DFT results

When a neutral Li vacancy in LiBaP [P63/mmc] (24-atom cell) is calculated with PBEsol, the calculated widest gap near the Fermi level is 0.903 eV and the calculated gap between filled and empty levels is 0.000 eV.
We ran PBEsol on P substituting for N in H$_4$MnAs$_3$NS$_6$ [No. 146] (sublattice concentration 1/4) and found that its calculated widest gap near the Fermi level is 0.844 eV and its calculated gap between filled and empty levels is 0.844 eV. In experiments on undoped H4MnAs3NS6 (R3), the band gap is 2.08 eV (optical absorption edge).
We ran HSE06 on Se substituting for Si in ilmenite-type zinc metasilicate (sublattice concentration 1/14) and found that its calculated widest gap near the Fermi level is 4.123 eV and its calculated gap between filled and empty levels is 4.123 eV.
When S substituting for Se (6-fold site) in ZnMnBaSe$_3$ [No. 63] (sublattice concentration 1/18) is calculated with HSE06 (remark: not the ground state), the calculated widest gap near the Fermi level is 2.062 eV, the calculated gap between filled and empty levels is 2.062 eV, the net spin moment of the cell is 30 μB and the largest spin moment on one atom is 4.661 μB.
We ran HISS on Ta$_2$SrBa$_3$O$_9$ [No. 164] and found that its calculated widest gap near the Fermi level is 5.731 eV and its calculated gap between filled and empty levels is 5.731 eV.
We ran RS-DDH on Te substituting for Zn in monoclinic zinc tungstate (sublattice concentration 1/4) and found that its calculated widest gap near the Fermi level is 2.866 eV and its calculated gap between filled and empty levels is 0.647 eV.
When HgCd$_3$Te$_4$ [No. 115] is calculated with GW (G₀W₀@PBEsol), the calculated widest gap near the Fermi level is 0.717 eV and the calculated gap between filled and empty levels is 0.717 eV. In experiments on Cd0.75Hg0.25Te (alloy, F-43m), the optical gap is 1.15 eV (film, electrodeposited as x = 0.72, annealed at 300 C with Hg loss, optical absorption).
When the neutral Ti vacancy (site 2 of 2) in Ti$_3$Cu$_2$O$_8$ [No. 12] (supercell of 26 atoms) is calculated with PBEsol (remark: not the ground state; doubtful: the moment doesn't fit the electron count, so bands are partly filled on this k-mesh), the calculated widest gap near the Fermi level is 1.567 eV and the calculated gap between filled and empty levels is 0.000 eV.
We ran PBE0 on the neutral Se vacancy (site 3 of 3) in Ga$_8$Te$_4$Se$_3$S [No. 1] (supercell of 32 atoms) and found that its calculated widest gap near the Fermi level is 1.617 eV and its calculated gap between filled and empty levels is 1.617 eV.
We ran B3LYP+SOC on Sn$_2$PbSSe$_2$ [No. 139] and found that its calculated widest gap near the Fermi level is 0.363 eV and its calculated gap between filled and empty levels is 0.363 eV.
When Te substituting for Cl (site 1 of 2) in CaHCl$_2$ [No. 2] (sublattice concentration 1/20) is calculated with ωB97X (remark: doubtful), the calculated widest gap near the Fermi level is 6.114 eV.
When Br substituting for O (site 3 of 4) in Ta$_2$Zn$_3$O$_8$ [No. 15] (sublattice concentration 1/16) is calculated with HSE06 (remark: doubtful: a missing or small moment may come from starting with too little spin, or none), the calculated widest gap near the Fermi level is 4.750 eV and the calculated gap between filled and empty levels is 0.000 eV. When undoped Ta2Zn3O8 (C2/c) is measured, the band gap is 4.5 eV (powder, UV-Vis diffuse reflectance).
We ran HSE12 on S substituting for Te in zinc telluride [No. 181] (sublattice concentration 1/12) and found that its calculated widest gap near the Fermi level is 1.664 eV and its calculated gap between filled and empty levels is 1.664 eV. As measured, undoped ZnTe (F-43m) has a band gap of 2.3 eV (bulk).
We ran HSE06 on a freestanding sheet of arsenic(III) oxide and found that its calculated widest gap near the Fermi level is 5.094 eV and its calculated gap between filled and empty levels is 5.094 eV.
When As substituting for O (6-fold site) in potassium niobium oxide [No. 38] (sublattice concentration 1/18) is calculated with GW (G₀W₀@r2SCAN), the calculated widest gap near the Fermi level is 1.851 eV and the calculated gap between filled and empty levels is 1.851 eV.
When P substituting for S in a sheet of ZrS2 (1 in 24) is calculated with GFN1-xTB (tight binding), the calculated widest gap near the Fermi level is 0.571 eV and the calculated gap between filled and empty levels is 0.000 eV.